[Mg(NH2OH)(H2O)5]2+ cation in aqueous media, octahedral, singlet, ligand bound by 1 O on N, protonated at amine N; ligand, in any protonation state: hydroxylamine
functional: ωB97M-V/SMD//B3LYP-D4 with no outer waters
Wiberg bond order from Mg to the ligand's O on N: 0.12
WBI(Mg–OH₂): 0.09

a free-standing (001) film of 6 cation layers cut from monoclinic (P21/c) ZrO2, at +3% biaxial strain, bare
functional: r2SCAN+rVV10
remark: not checked against measurements
effective coordination number in cation layer 1 from the surface, averaged over both faces: 4.8
effective coordination number in cation layer 2 from the surface, averaged over both faces: 6.0
effective coordination number in cation layer 3 from the surface, averaged over both faces: 6.3

HF-induced splitting of InCl2(H2O)-AsH2 (InAs model cluster) at its In–As bond under aqueous conditions, extra explicit waters: 3, etchant: 1 M, path: new group binds to the metal first
functional: PBE0-D3(BJ)/SMD//B3LYP-D4
remark: this method missed its lab check; the vibrations don't confirm a saddle; includes the metal's uptake of water; the metal may hold too few waters
free energy of the third transition state (In-As bond breaking) with respect to the isolated reactants at 25 °C: 55.1 kJ mol⁻¹

gaseous Ru(EtCp)(OH)
functional: ωB97X-D3(BJ)
electric dipole moment: 1.95 D

amorphous InGaZnO_x (In/Ga/Zn molar ratio 2/1/3), Zn atom (bonded to 4 O; 2.11 Å from the defect) at an O vacancy (charge +2; the missing O was bonded to 1 In, 1 Ga and 2 Zn; nearest metals Zn at 2.1 Å, Zn at 2.2 Å, In at 2.4 Å, Ga at 2.5 Å and In at 3.0 Å)
functional: HSE06 on r2SCAN geometries
remark: such values missed their lab check; a learned potential made the glass
QCC C_Q for Zn-67: 22.0 MHz

F/Al(100) with 6.3 F atoms nm⁻² adsorbed on the originally clean surface, reaction HF(g) → F(surface) + 1/2 H2(g), 1.27 nm² surface cell
functional: RPBE//r2SCAN+rVV10
remark: r2SCAN+rVV10 missed its lab check; a rebuilt layer, which a real surface needn't reach
mean differential reaction energy over the range from zero to this coverage: -1.48 eV

Cu(111) (clean surface), reaction C4H10N* → C4H9* + HN* at a full inhibitor layer of butylamine (bound by BuNH2 → C4H10N* + ½ H2; 6.1 per nm²), 1.48 nm² supercell
functional: transition-state theory on rev-vdW-DF2//r2SCAN+rVV10
remark: r2SCAN+rVV10 missed its lab check on layers' densities and losses; the product can fall back, so it assumes a further step that takes 1 s; the products may lie far above their lowest places; with estimated vibrations
log10(r_net / s⁻¹) per site at 150 °C, competing reactions neglected: -17.7
log10(r_net / s⁻¹) per site at 250 °C, competing reactions neglected: -14.4
log10(r_net / s⁻¹) per site at 350 °C, competing reactions neglected: -12.1
log10(r_net / s⁻¹) per site at 450 °C, competing reactions neglected: -10.4

InGaZnO4 (R3m) doped with titanium to 4.9×10²⁰ atoms/cm³ (4% of the gallium sites), crystalline, Ga and Zn in distinct layers, ordered neutral dopants, lattice constants fixed at pristine r2SCAN values, SOC neglected
functional: TASK on r2SCAN geometries
remark: the same calculation in HSE06 missed its lab check
computed Eg(doped) − Eg(undoped), taken between host-like band edges: 0.031 eV

clean Si(001)-2×1, band of the antisymmetric Si-Cl stretch of Cl bonded to Si (one mode per cell) at the reacting site after the step SiH2Cl2(g) → SiHCl2* + H* (at the two atoms of one dimer (bare Ge and bare Ge)), 2.4 nm² cell
functional: rev-vdW-DF2
remark: the product may have lower forms
harmonic wavenumber: 543 cm^-1

zinc-blende SiGe (F-43m, cubic), Co on the Si site, ordered alloy, lowest-energy configuration for each charge state
functional: DFT-HSE06
remark: it may have changed its form; not checked against measurements
(0/-1) charge transition level above the VBM at +1% strain under uniaxial stress along [110], most favorable defect orientation: 0.304 eV

(100)-oriented Rh surface (Fm-3m, cubic), 17.1 Å thick slab, relaxed (1×1) surface, cleaved between atomic layers 1.90 Å apart
functional: DFT-r2SCAN
work function φ: 5.10 eV
experiment: work function 5.11 eV ((100) face)

gaseous CuH(vtms), name: hydrido(vinyltrimethylsilane)copper
functional: PBE0-D3(BJ)//ωB97X-D3(BJ)
remark: not checked against measurements
IP_ad (cation rearranges during geometry optimization): 7.27 eV
adiabatic EA: 0.50 eV
VDE (anion): 0.80 eV